crystal & symmetry & system & theory & result & observed \\
\hline
BaLi₄As₂ & R-3m & - & SCAN+rVV10 & calculated smallest direct gap 1.574 eV & - \\
Pb₅S₂Se₂Te & C2/m & uniaxially strained by -0.75% along [010] & hybrid DFT (HSE06) & calculated smallest direct gap 0.825 eV; energy relative to the unstrained cell 0.689 meV/atom; uniaxial stress, positive in tension -0.968 GPa & - \\
CaZnC₂O₆ & R-3 & - & hybrid DFT (HSE06) & calculated smallest direct gap 7.099 eV; hole mass (harmonic mean over directions) 2.279 m_e & - \\
Tl₂VSCl₅ & I4mm & ε_biax = +2% in the (001) plane & TASK & calculated smallest direct gap 1.214 eV & - \\
PbSnCdSe₃ & Imm2 & - & evGW0@r2SCAN & calculated smallest direct gap 1.185 eV & - \\
double perovskite Sr₂YSbO₆ & - & at 8 GPa & hybrid DFT (HSE06) & calculated smallest direct gap 6.310 eV & - \\
SrAuSeF & P4/nmm & - & hybrid DFT (HSE06) & calculated smallest direct gap 1.184 eV; hole mass (harmonic mean over directions) 0.609 m_e & - \\
Wadsley–Roth Nb₁₂WO₃₃ & - & ε_biax = -1% in the (100) plane & hybrid DFT (HSE06) & calculated smallest direct gap 3.713 eV; energy relative to the unstrained cell 2.231 meV/atom; mean in-plane stress, positive in tension -2.569 GPa & - \\
C6H6Se4 & P21 & at 1.5 GPa & DD-r2SCANH+SOC & calculated smallest direct gap 1.987 eV & - \\
CsKI2O6 & Pm & +1.5% biaxial strain in the (001) plane & vdW-DF-cx & calculated smallest direct gap 3.069 eV & - \\
BiAs3Se6 & P21/m & +1.5% biaxial strain in the (001) plane, other dimensions held & GW (G0W0@r2SCAN) & calculated smallest direct gap 1.170 eV & - \\
Sc₃Y₂Al₂N₇ & R3m & - & hybrid DFT (HSE06) & calculated smallest direct gap 1.988 eV & - \\
BaP₂O₄H₄ & Ccce & uniaxially strained by -0.5% along [001] & r2SCAN+D4 & calculated smallest direct gap 5.741 eV & - \\
InAl₃SbAs₃ & P3m1 & - & DFT (r2SCAN) & calculated smallest direct gap 0.785 eV & - \\
Al2B6N5P3 & P3m1 & -1% uniaxial strain along [1-100] & hybrid DFT (HSE06) & calculated smallest direct gap 1.812 eV; median energy of the optical transitions 8.490 eV & - \\
Ag₂AlFeCl₆I₂ & P1 & (010)-layered antiferromagnetic order & B1WC & calculated smallest direct gap 2.389 eV; largest spin moment on one atom 3.851 μB & - \\
Ge₂PbCl₇F & Cm & at the lattice parameters of Ge₂SnCl₇F & HLE17 & calculated smallest direct gap 2.340 eV & - \\
AlAsO4 & C2221 & -3% biaxial strain in the (001) plane & GLLB-SC & calculated smallest direct gap 7.730 eV & - \\
YSc₂AlN₄ & C2/m & ε_biax = +1% in the (010) plane & SCAN & calculated smallest direct gap 1.672 eV & - \\
CIN & Pmmn & - & DD-r2SCANH & calculated smallest direct gap 7.182 eV & - \\
FeSi-type RuSi & P213 & -0.75% biaxial strain in the (111) plane & HISS & calculated smallest direct gap 1.091 eV & unstrained RuSi (P213): band gap 0.26 eV (electrical transport) \\
Be₂Mg₃Se₂Te₃ & R3m & at the lattice parameters of Be₂Cd₃Se₂Te₃ & MGGAC & calculated smallest direct gap 2.741 eV & - \\
AlB₅N₄P₂ & P-6m2 & - & GW (G0W0@HSE06) & calculated smallest direct gap 1.966 eV & - \\
In7GaSe4S4 & P3m1 & at 0.5 GPa & HSE06+D3 & calculated smallest direct gap 1.416 eV & - \\